formula; symmetry; method; volume [Å³/atom]; expt.
β-AlLi; -; hybrid DFT (HSE06); 15.9; -
thallium lead iodide (TlPbI3); Cmcm; r2SCAN+rVV10; 40.6; volume = 40.81 Å³/atom (diffraction)
orthorhombic BaI2; -; rev-vdW-DF2; 41.4; volume = 42.18 Å³/atom (diffraction)
CsCl-type CsBr; Pm-3m; PBE0; 41.2; -
La-Pd-Bi compound LaPdBi; F-43m; DFT (PBEsol); 26.7; -
α-SnS; Pnma; r2SCANh; 25.5; volume = 24.54 Å³/atom (diffraction)
LiClO4; Pnma; optB88-vdW; 11.8; volume = 11.91 Å³/atom (173 K, diffraction)
Mo2BC; Cmcm; RPBE; 10.6; -
1T-ZrS2; -; PET-OMATPES (a learned potential that was trained on r2SCAN), at its own relaxed structure and not DFT's; 24.1; -
rock-salt InTe; -; optB88-vdW; 31.1; volume = 29.22 Å³/atom (diffraction)
cesium mercury sulfide (Cs2Hg3S4); Ibam; LAK; 31.4; volume = 29.19 Å³/atom (293 K, diffraction)
MgBr2; P-3m1; DFT (r2SCAN); 28.0; -
alpha-Ta5Si3; I4/mcm; DFT (r2SCAN); 15.8; volume = 15.76 Å³/atom (diffraction)
brownmillerite Co2Sr2O5; Ima2; r2SCAN+rVV10; 13.1; volume = 13.36 Å³/atom (diffraction)
rhombohedral Bi2Te3; -; rVV10; 36.6; volume = 33.87 Å³/atom (diffraction)
rock-salt HfN; -; DFT (LDA); 11.2; volume = 11.53 Å³/atom (diffraction)
Bi4GeTe7; P-3m1; DFT (PBE); 35.0; -
cobalt boride (Co2B); I4/mcm; r2SCAN0; 9.3; volume = 8.85 Å³/atom (diffraction)
rhenium boride (Re3B); Cmcm; DFT (PBEsol); 12.2; volume = 12.21 Å³/atom (diffraction)
platinum selenide (PtSe2); P-3m1; PBE+D3; 19.8; volume = 20.18 Å³/atom (diffraction)
half-Heusler CoZrSb; -; DFT (LDA); 17.8; -
CdCl2-type CoCl2; R-3m; r2SCAN+D4; 20.8; volume = 21.09 Å³/atom (diffraction)
Co2VGa; Fm-3m; vdW-DF2; 12.8; volume = 12.08 Å³/atom (diffraction)
tin arsenide (Sn4As3); R-3m; vdW-DF2; 30.5; volume = 24.76 Å³/atom (diffraction)
Li2Mo2O5(SeO3)2; Pmn21; r2SCAN+rVV10; 12.7; -
Gd-Al compound GdAl2; Fd-3m; DFT (LDA); 19.4; -
type-II clathrate Na3Si17; -; vdW-DF3-opt2; 20.0; -
zinc bromide (ZnBr2); I4_1/acd; DFT (r2SCAN); 31.3; volume = 29.42 Å³/atom (diffraction)
D023 Al3Hf; I4/mmm; hybrid DFT (HSE06); 17.0; -
ThCr2Si2-type Pd2BaAs2; -; rVV10; 22.3; -
L12-ordered IrMn3; -; OFR2; 12.3; -
CsCl-type FeTi; -; revPBE; 13.1; volume = 13.18 Å³/atom (diffraction)